- W3TaSe5Te3 in Pm: DFT (r2SCAN) (remark: doubtful) density of electronic states g(E) within roughly 0.4 eV on either side of the Fermi level 0.285 states/eV per atom
- Ba3TiO5 in I4/mcm: DFT-PBEsol (remark: doubtful) hole effective mass (harmonic mean over directions) 1.307 m_0
- SnPtS2Te2 in P2/m, monoclinic, -1.5% (001) biaxial strain: DFT-PBEsol out-of-plane strain ε⊥ for the (001) orientation 1.121 %
- TiMoTe4 in P-6m2, hexagonal: r²SCAN+rVV10 density of electronic states g(E) within roughly 0.2 eV on either side of the Fermi level 0.234 states/eV per atom
- Tl3NbSe4 in I-43m, +1% biaxial strain in the (110) plane: DFT-PBE V/N 32.8 Å³ per atom
- TiSiC2 in R3m, +1.6% uniaxial strain along [11-20]: DFT-PBEsol hole effective mass (harmonic mean over directions) 1.343 m_0, E_strained − E_unstrained 2.601 meV per atom, axial stress under uniaxial loading (tensile positive) 4.435 GPa
- Hf3ZrO8 in P-43m: MACE-MPA-0+D3(BJ) (machine-learned potential) enthalpy of formation -3.70 eV/atom
- NiIn2 in Fm-3m, cubic: DFT-PBEsol density of electronic states g(E) within roughly 0.2 eV on either side of the Fermi level 0.438 states/eV per atom, average electron speed at the Fermi level 9.775 10⁵ m/s, Voigt–Reuss–Hill shear modulus 40.16 GPa, Hill Young's modulus EH 105.3 GPa, single-crystal elastic constant C11 153.6 GPa, single-crystal elastic constant C12 62.85 GPa
- TiMoGe2Si2 in C2, monoclinic, -1.2% (100) biaxial strain: PET-OMat-S (machine-learned potential) E_strained − E_unstrained 5.036 meV per atom, mean biaxial stress (tension positive) -4.579 GPa
- LaAu2Si2 in I4/mmm, tetragonal: DFT-PBE density of electronic states g(E) within roughly 0.2 eV on either side of the Fermi level 0.279 states/eV per atom, isotropically averaged Drude plasma energy 4.778 eV, free-carrier plasma energy in the ab plane 4.724 eV, c-axis Drude plasma frequency 4.883 eV, orientation-averaged ρλ product 17.22 10⁻¹⁶ Ω m², in-plane ρλ product 18.29 10⁻¹⁶ Ω m²
- Fe7Mn in P-6m2, hexagonal: DFT-PBEsol V/N 9.9 Å³ per atom
- tetragonal PbTiO3 in P4mm, tetragonal: DFT-PBE (remark: doubtful: it relaxed to a cell whose proportions differ from the given one's by over 8%) V/N 14.1 Å³ per atom; vs observed: volume = 12.66 Å³/atom (90 K, diffraction)
- HfSnSe4 in P-4m2, tetragonal: DFT (r2SCAN) (remark: doubtful: it includes the strain energy of another functional's geometry) enthalpy of formation -0.70 eV/atom
- InAlPAs in Pmm2: hybrid DFT (HSE06) theoretical Eg (direct) 1.582 eV
- Sc5In2N7 in C2/m, monoclinic, -1.5% (001) biaxial strain: DFT (r2SCAN) (remark: doubtful) hole effective mass (harmonic mean over directions) 0.625 m_0
- Cu2ScGaO4 in P-3m1, trigonal: DFT (LDA) (remark: doubtful) hole effective mass (harmonic mean over directions) 1.206 m_0
- Ga2CS in P3m1, trigonal, +1% (0001) biaxial strain: PET-OMAD-S (machine-learned potential) V/N 16.1 Å³ per atom
- AlScFe2O6 in R3, rhombohedral: r²SCAN0 magnetic moment 0.00 Bohr magnetons per atom
- NbW2CN2 in Cm, monoclinic, +1.5% (001) biaxial strain: WC density of electronic states g(E) within roughly 0.2 eV on either side of the Fermi level 0.303 states/eV per atom
- Cd3S2Se in I-4m2: DFT-PBEsol bulk modulus K 58 GPa
- Ta2CGe in R-3m, rhombohedral, in the Ta2CSi lattice: DFT-PBEsol avg. NN distance rNN 2.306 angstrom, average of the 12 shortest interatomic distances from the Ge site 2.946 angstrom
- BaSrTi2O6 in P4mm, tetragonal, -0.8% (001) biaxial strain: DFT (r2SCAN) E_strained − E_unstrained 1.634 meV per atom, mean biaxial stress (tension positive) -2.635 GPa
- BaSrRu2O6 in Amm2, +2% uniaxial strain along [100]: DFT-PBE magnetic moment 0.00 Bohr magnetons per atom
- SrHfP2 in R-3m, rhombohedral, at 2 GPa: revPBE (remark: without LO-TO splitting) maximum zone-center phonon frequency (no LO-TO splitting) 327 1/cm
- NiAu7 in Fm-3m, cubic: DFT-PBE (remark: without LO-TO splitting) maximum zone-center phonon frequency (no LO-TO splitting) 159 1/cm
- CuCdNiF6 in P-31c, trigonal: PBE+U enthalpy of formation -2.19 eV/atom
- GaPbTe in R-3m: rev-vdW-DF2 density of electronic states g(E) within roughly 0.2 eV on either side of the Fermi level 0.528 states/eV per atom
- InAl2AsSb2 in Cm, monoclinic: DFT (LDA) (remark: without LO-TO splitting) maximum zone-center phonon frequency (no LO-TO splitting) 344 1/cm
- ZrSnTe4 in P3m1, trigonal, in the TiSnTe4 lattice: DFT-PBE density of electronic states g(E) within roughly 0.2 eV on either side of the Fermi level 0.438 states/eV per atom
- NaTaSe3 in R3c, rhombohedral: DFT-PBEsol mass density 6.151 g/cc, avg. NN distance rNN 2.529 angstrom, lattice parameter a 6.957 angstrom, c-axis length 17.03 angstrom, average of the 2 shortest interatomic distances from the Se site 2.561 angstrom
- Sn2GeSi in P3m1, trigonal, at 4.5 GPa: LAK theoretical band gap 0.40 eV
- Nb2GeC in P3m1: DFT-PBE DOS at the Fermi level 0.748 states/eV per atom, average electron speed at the Fermi level 2.528 10⁵ m/s